Calculated properties

compound  symmetry  lab value  method  remark  result
A15 AuNb₃  -  -  r2SCAN  the magnetic order is undecided  largest atomic magnetic moment 0.14 Bohr magnetons; volume magnetization μ_0M 0.11 T; absolute DOS spin polarization at E_F 14 %; min(E_non-FM) − E_FM 2 meV per magnetic atom
LaY2In  P4/mmm  -  r2SCAN  -  largest atomic magnetic moment 0.36 Bohr magnetons; volume magnetization μ_0M 0.15 T; absolute DOS spin polarization at E_F 18 %; min(E_non-FM) − E_FM 23.8 meV per magnetic atom
cubic AuCo₃N  Pm3̄m, cubic  -  r2SCAN  -  largest atomic magnetic moment 1.62 Bohr magnetons; volume magnetization μ_0M 1.06 T; absolute DOS spin polarization at E_F 54 %; min(E_non-FM) − E_FM 65 meV per magnetic atom
GdNi3B2  P6/mmm  -  r2SCAN  -  largest atomic magnetic moment 7.12 Bohr magnetons; volume magnetization μ_0M 1.36 T; absolute DOS spin polarization at E_F 32 %; min(E_non-FM) − E_FM 17 meV per magnetic atom
rhombohedral AlFe₄  R3̄m, rhombohedral  -  r2SCAN  -  largest atomic magnetic moment 2.63 Bohr magnetons; volume magnetization μ_0M 1.90 T; absolute DOS spin polarization at E_F 40 %; min(E_non-FM) − E_FM 118 meV per magnetic atom
tetragonal NiV₅Ge₂  I4/mcm, tetragonal  -  r2SCAN  -  largest atomic magnetic moment 1.04 Bohr magnetons; volume magnetization μ_0M 0.00 T; absolute DOS spin polarization at E_F 0.0 %; min(E_non-FM) − E_FM -20 meV per magnetic atom
HfWSi  F-43m  -  r2SCAN  the magnetic order is undecided  largest atomic magnetic moment 0.18 Bohr magnetons; volume magnetization μ_0M 0.09 T; absolute DOS spin polarization at E_F 5 %; min(E_non-FM) − E_FM 3 meV per magnetic atom
tetragonal VScGe  P4/nmm, tetragonal  -  r2SCAN  the magnetic order is undecided  largest atomic magnetic moment 0.24 Bohr magnetons; volume magnetization μ_0M 0.14 T; absolute DOS spin polarization at E_F 36 %; min(E_non-FM) − E_FM 2.4 meV per magnetic atom
orthorhombic CoBaSi₂O₆  Pmmm, orthorhombic  -  r2SCAN+U  -  largest atomic magnetic moment 2.45 Bohr magnetons; volume magnetization μ_0M 0.00 T; min(E_non-FM) − E_FM -77 meV per magnetic atom
orthorhombic Al₆TcTi  Cmmm, orthorhombic  -  r2SCAN  -  largest atomic magnetic moment 0.31 Bohr magnetons; volume magnetization μ_0M 0.04 T; absolute DOS spin polarization at E_F 16 %; min(E_non-FM) − E_FM 4.2 meV per magnetic atom
Ti2N  P-3m1  -  r2SCAN  the magnetic order is undecided  largest atomic magnetic moment 0.11 Bohr magnetons; volume magnetization μ_0M 0.14 T; absolute DOS spin polarization at E_F 31 %; min(E_non-FM) − E_FM 3 meV per magnetic atom
tetragonal NiTi₃N  I4/mcm, tetragonal  -  r2SCAN+rVV10  the magnetic order is undecided  largest atomic magnetic moment 0.06 Bohr magnetons; volume magnetization μ_0M 0.05 T; absolute DOS spin polarization at E_F 11 %; min(E_non-FM) − E_FM 0.0 meV per magnetic atom
hexagonal Y₃B₂  P6̄m2, hexagonal  -  r2SCAN  the magnetic order is undecided  largest atomic magnetic moment 0.30 Bohr magnetons; volume magnetization μ_0M 0.08 T; absolute DOS spin polarization at E_F 18 %; min(E_non-FM) − E_FM 0.0 meV per magnetic atom
hexagonal Ni₅Y  P6/mmm, hexagonal  -  r2SCAN  -  largest atomic magnetic moment 0.51 Bohr magnetons; volume magnetization μ_0M 0.28 T; absolute DOS spin polarization at E_F 52 %; min(E_non-FM) − E_FM 28 meV per magnetic atom
cubic ReMgBa₂O₆  Fm3̄m, cubic  saturation moment per atom = 0.0307 μB (2 K, magnetometry at 7 T along the easy [110] axis)  r2SCAN  -  largest atomic magnetic moment 0.47 Bohr magnetons; volume magnetization μ_0M 0.09 T; absolute DOS spin polarization at E_F 100 %; min(E_non-FM) − E_FM 16 meV per magnetic atom
cubic Cr₃TaH₈  Pm3̄m, cubic  -  r2SCAN  -  largest atomic magnetic moment 2.63 Bohr magnetons; volume magnetization μ_0M 1.25 T; absolute DOS spin polarization at E_F 81 %; min(E_non-FM) − E_FM 13 meV per magnetic atom
tetragonal Tl₃Y₂O₂  P4/mmm, tetragonal  -  r2SCAN+rVV10  -  largest atomic magnetic moment 0.43 Bohr magnetons; volume magnetization μ_0M 0.00 T; absolute DOS spin polarization at E_F 0.0 %; min(E_non-FM) − E_FM -34 meV per magnetic atom
tetragonal Mn₃W₃C  P4/mmm, tetragonal  -  r2SCAN  -  largest atomic magnetic moment 2.71 Bohr magnetons; volume magnetization μ_0M 0.72 T; absolute DOS spin polarization at E_F 50 %; min(E_non-FM) − E_FM 109 meV per magnetic atom
tetragonal MnLiAs  P4/nmm, tetragonal  ordered moment = 3.72 μB (tetragonal, antiferromagnetic, for Mn, 1.6 K, neutron powder diffraction)  r2SCAN+rVV10  -  largest atomic magnetic moment 4.01 Bohr magnetons; volume magnetization μ_0M 0.00 T; min(E_non-FM) − E_FM -435.5 meV per magnetic atom
triclinic LiCu₅BeBF₁₆  P1, triclinic  -  r2SCAN+rVV10  -  largest atomic magnetic moment 0.76 Bohr magnetons; volume magnetization μ_0M 0.00 T; min(E_non-FM) − E_FM -10.6 meV per magnetic atom
monoclinic InAuBa₆N₂  P2₁/m, monoclinic  -  r2SCAN  -  largest atomic magnetic moment 0.42 Bohr magnetons; volume magnetization μ_0M 0.03 T; absolute DOS spin polarization at E_F 35 %; min(E_non-FM) − E_FM 9 meV per magnetic atom
hexagonal CrMoP₂  P6̄m2, hexagonal  -  r2SCAN  -  largest atomic magnetic moment 2.27 Bohr magnetons; volume magnetization μ_0M 0.00 T; absolute DOS spin polarization at E_F 0.0 %; min(E_non-FM) − E_FM -25 meV per magnetic atom
U2Zr3Sn4  P63/mcm  -  r2SCAN  -  largest atomic magnetic moment 2.35 Bohr magnetons; volume magnetization μ_0M 0.00 T; absolute DOS spin polarization at E_F 0.0 %; min(E_non-FM) − E_FM -27 meV per magnetic atom
HfBe2  Fd-3m  -  r2SCAN  -  largest atomic magnetic moment 0.50 Bohr magnetons; volume magnetization μ_0M 0.31 T; absolute DOS spin polarization at E_F 11 %; min(E_non-FM) − E_FM 15 meV per magnetic atom